First-principles data

Calculations on orthorhombic MnRh2WO8 (space group Cmmm) (ε_biax = -2.4% in the (100) plane) with r²SCAN yield a volume of 10 Å³ per atom. Calculations on trigonal RuCoAg2Al6 (space group P3m1) (ε_biax = -3.6% in the (10-10) plane) with HSE yield a volume of 15 Å³ per atom. With HSE, we obtain for hexagonal CsYS2 (space group P63/mmc) a volume of 29 Å³ per atom. When unstrained Ca2Ta2O7 (Fd-3m) is measured, the volume is 12.67 Å³/atom (diffraction). With r²SCAN, we obtain for pyrochlore calcium pyrotantalate (-1% axial strain in the [110] direction) a volume of 13 Å³ per atom. With r2SCAN+rVV10, we obtain for orthorhombic MnFeCoNi5 (space group Amm2) a volume of 11 Å³ per atom. With SevenNet-l3i5 (machine-learned potential), we obtain for orthorhombic Rb2CdSi (space group Cmcm) a volume of 38 Å³ per atom. Calculations on tetragonal BaTi2HfO6 (space group P4/mmm) with GGA-PBEsol yield a volume of 12 Å³ per atom. Calculations on orthorhombic BaPb5ZrO8 (space group Immm) with HSE yield a volume of 18 Å³ per atom. With DFT-LDA, we obtain for trigonal ordered WSe1.25Te0.75 (space group P3m1) (ε_biax = -1% in the (0001) plane) a volume of 21 Å³ per atom. Calculations on KTcBr6 (space group R-3) with PET-OMat-S (machine-learned potential) yield a volume of 35 Å³ per atom. With GGA-PBEsol, we obtain for triclinic Cd2SnPbPAs3 (space group P1) a volume of 28 Å³ per atom. With HSE, we obtain for monoclinic AgCu2Sn5 (space group Cm) a volume of 22 Å³ per atom. With r²SCAN, we obtain for tetragonal Ni5Co2Sn (space group I4/mmm) (external pressure of 5 GPa) a volume of 11 Å³ per atom. Calculations on orthorhombic ZrMo3S8 (space group Imm2) (ε_biax = -1% in the (010) plane) with rev-vdW-DF2 yield a volume of 18 Å³ per atom. As measured, PbSnO3 (Fd-3m) has a volume of 15.39 Å³/atom (diffraction). Calculations on monoclinic PbSnO3 (lead metastannate) (space group C2/m) with r2SCAN+rVV10 yield a volume of 15 Å³ per atom. Calculations on ScAgZn2 (space group Fm-3m) with MS0 yield a volume of 16 Å³ per atom. Calculations on tetragonal W2RuCo (space group P4/mmm) with PET-OMat-S (machine-learned potential) yield a volume of 14 Å³ per atom. Calculations on hexagonal NaSrSb (space group P63/mmc) (+0.5% axial strain in the [1-100] direction) with SCAN+rVV10 yield a volume of 31 Å³ per atom. Calculations on orthorhombic TiBr2Cl (space group Amm2) (ε_biax = -1% in the (100) plane) with r2SCAN+D3(BJ) yield a volume of 26 Å³ per atom. Calculations on tetragonal RhNi3Cu4 (space group I4/mmm) with r²SCAN yield a volume of 11 Å³ per atom. Calculations on tetragonal BaCeCo2O6 (space group P4/mmm) (external pressure of 2 GPa) with GGA-PBEsol yield a volume of 11 Å³ per atom. Calculations on La2AsSe (space group Pmmn) with GGA-PBEsol yield a volume of 28 Å³ per atom. With vdW-DF3-opt2, we obtain for tetragonal InAl4Sb2As3 (space group I-4m2) a volume of 27 Å³ per atom. With PET-OMat-S (machine-learned potential), we obtain for orthorhombic SrCo2B2 (space group Fddd) a volume of 13 Å³ per atom.